Cr₃Mo₂WB₆ (C2)
functional: MS0
heat of formation: -0.30 eV atom⁻¹

InScAl₃N₅ (R3m), -2.4% uniaxial deformation along [0001]
functional: DFT (r2SCAN)
static relative permittivity: 9.9

Ag₂In₃Sn (Fmm2)
functional: DFT (r2SCAN)
volumetric mass density: 8.304 g/cc
mean interatomic distance between indium and its 15 nearest neighbouring atoms: 3.383 angstrom
mean interatomic distance between tin and its 15 nearest neighbouring atoms: 3.384 angstrom

Ta₃CN₂ (Cm)
functional: TPSS
D(E) averaged from about 0.2 eV below to about 0.2 eV above E_F: 0.464 states/eV per atom

BaSiF₆ (barium silicofluoride) (R3̄m), +1% uniaxial deformation along [0001]
functional: MS0
calculated minimum direct energy gap: 8.600 eV

CsKIn₂Cl₆ (R3)
functional: DFT (r2SCAN)
heat of formation: -1.69 eV atom⁻¹

LiAg₂Ga₃O₆ (C2/m)
functional: DFT (r2SCAN)
heat of formation: -1.59 eV atom⁻¹

CsAgF₂ (R3̄m)
functional: r²SCAN+D4
calculated minimum direct energy gap: 3.961 eV

YAu₂In₂ (I4/mmm)
functional: DFT (r2SCAN)
ρλ along the c-axis: 19.41 10⁻¹⁶ Ω m²

HfAs₂O₆F₂ (P3̄m1), same cell size and shape as HfP₂O₆F₂
functional: HSE06+D3
remark: doubtful: two programs disagree under rVV10
calculated minimum direct energy gap: 6.225 eV

Pb2GeSiS8 (C2/m)
functional: hybrid DFT (HSE06)
calculated minimum direct energy gap: 0.683 eV

TaWMo₂P₄ (Amm2)
functional: HSEsol+SOC
D(E) averaged from about 0.2 eV below to about 0.2 eV above E_F: 0.263 states/eV per atom

VSe (P63/mmc), -1% uniaxial strain along [0001]
functional: hybrid DFT (HSE06)
remark: not the ground state
largest on-site spin moment: 2.736 μB
strain energy per atom: 0.756 meV per atom
stress along the uniaxial loading direction (positive for tension): -1.249 GPa

Ga₃SeS₂ (P1̄)
functional: r²SCAN+D3(BJ)
calculated band-gap energy: 1.85 eV

AuAgF₆ (R3̄)
functional: WC
remark: doubtful: it relaxed to a cell whose proportions differ from the given one's by over 8%
CBM effective mass: 0.95 m_0

AlB2-type yttrium disilicide, +1.2% uniaxial deformation along [11̄00]
functional: DFT (r2SCAN)
remark: doubtful
strain energy per atom: -2.729 meV per atom

NbTi₃Sb₂P₂ (P3m1)
functional: hybrid DFT (HSE06)
atomic volume: 17.8 Å3/atom

ordered Sr₀.₇₅Ca₀.₂₅O (P4̄3m)
functional: HSE06+BSE
refractive index at λ = 589 nm from the Bethe–Salpeter equation: 1.933

TaNi2As2 (P-3m1)
functional: r²SCAN+rVV10
atomic volume: 14.9 Å3/atom

Ir₂Cu₂Rh (C2/m)
functional: hybrid DFT (HSE06)
D(E) averaged from about 0.2 eV below to about 0.2 eV above E_F: 0.588 states/eV per atom

BaAsF (Cmcm), (001) plane strained biaxially by +2%
functional: rev-vdW-DF2
strain energy per atom: 5.535 meV per atom
average of the two in-plane principal stresses (tension taken as positive): 1.762 GPa

Sr2GeSe4 (Ama2), -2.25% biaxial strain in the (001) plane
functional: hybrid DFT (HSE06)
calculated band-gap energy: 2.60 eV
lab value: unstrained Sr2GeSe4 (Ama2): band gap 2.0 eV (optical)

Pb₆SnTe₇ (R3̄m)
functional: SOGGA11
remark: doubtful: it includes the strain energy of another functional's geometry
heat of formation: -0.47 eV atom⁻¹

TlNbO₄ (Pnc2)
functional: DD-RSH-CAM
calculated band-gap energy: 4.10 eV